| Crystal | Symmetry | Case | Functional | Result | observed |
|---|---|---|---|---|---|
| DyO(OH) | #11 | - | r2SCAN meta-GGA | density 7.39 g/cm³ | density 7170 kg/m³, or 7.17 g/cm³ (monoclinic) |
| PuFe4P12 | #204 | - | r2SCAN meta-GGA | net moment 0.24 μB/atom | - |
| tricobalt tellurate (Co3TeO6) | #146 | - | r2SCAN meta-GGA | density 6.24 g/cm³; energy above competing phases 128 meV/atom; cohesive energy 4.49 eV/atom | - |
| HfOCl2F | #131 | - | r2SCAN meta-GGA | energy of formation -2.42 eV/atom | - |
| Sc2Sn | Pnma | - | GGA-PBE | density 4.99 g/cm³; energy above competing phases 31 meV/atom; cohesive energy 4.38 eV/atom; states at Fermi level 0.90 per eV per atom | - |
| Ti5SnS4 | #187 | - | GGA-PBE | density 5.02 g/cm³; energy above competing phases 114 meV/atom; cohesive energy 5.33 eV/atom; states at Fermi level 0.31 per eV per atom | - |
| PdTl6Pb | #87 | - | r2SCAN meta-GGA | density 11.31 g/cm³; energy above competing phases 44 meV/atom; cohesive energy 2.45 eV/atom; states at Fermi level 0.54 per eV per atom | - |
| LiLaTiO4 | I4mm | - | HSE06 hybrid DFT | net moment 0.00 μB/atom | - |
| HoAgSe2 | #122 | - | r2SCAN meta-GGA | energy of formation -1.23 eV/atom | - |
| sodium tetrachloromercurate (Na2HgCl4) | #55 | - | HSE06 hybrid DFT | calculated least direct gap 3.65 eV | - |
| YTa2Os3 | #99 | - | r2SCAN meta-GGA | volume 17.4 Å³/atom | - |
| TaOsGe | #46 | - | r2SCAN meta-GGA | density 15.89 g/cm³; cohesive energy 6.89 eV/atom; states at Fermi level 0.45 per eV per atom | - |
| Nd2Tl | #194 | - | GGA-PBE | volume 31.4 Å³/atom | volume 29.84 Å³/atom (diffraction) |
| SnNb3S6 | P-3m1 | - | r2SCAN meta-GGA | density 4.70 g/cm³; energy above competing phases 75 meV/atom; cohesive energy 5.13 eV/atom; states at Fermi level 0.54 per eV per atom | SnNb3S6 (hexagonal, Sn-intercalated NbS2): density 4.707 g/cm³ (calculated from X-ray cell) |
| Li2MnH4 | I4/mmm | - | r2SCAN meta-GGA | density 1.89 g/cm³; cohesive energy 2.48 eV/atom | - |
| NiVSe | Pnma | - | GGA-PBE | volume 13.8 Å³/atom | - |
| HfNb3Co8 | R3m | - | r2SCAN meta-GGA | volume 13.1 Å³/atom | - |
| ScNiSi | #216 | - | GGA-PBE | calculated band gap 0.00 eV | - |
| calcite-type iron borate | #167 | - | r2SCAN+U | largest atomic moment 4.05 μB; magnetisation 0.00 T; lead of parallel spins over the best other order -111 meV per magnetic atom | ordered moment 4.7 μB (for Fe, at 77 K), saturation magnetisation 0.0115 T (300 K) |
| Sr2LuBiO6 | #14 | - | r2SCAN meta-GGA | energy to give off O2 2.94 eV per molecule; mass that the first step gives off as O2 2.4 % | - |
| LaMoO3 | #62 | transition: Néel | r2SCAN+U fit to orders | mean-field Néel temperature by the fit to orders 364 K; Curie-Weiss temperature by the fit to orders -378 K; magnon bandwidth by the fit to orders 64 meV; magnon speed by the fit to orders 23.5 km/s | - |
| tungsten trifluoride (WF3) | #167 | - | r2SCAN meta-GGA | volume 14.1 Å³/atom | - |
| MgZnMn2O4 | #6 | - | r2SCAN+U | largest atomic moment 4.01 μB; magnetisation 0.00 T; lead of parallel spins over the best other order -87.3 meV per magnetic atom | - |
| NiFe2S2 | #5 | - | r2SCAN+rVV10 | volume 14.3 Å³/atom | - |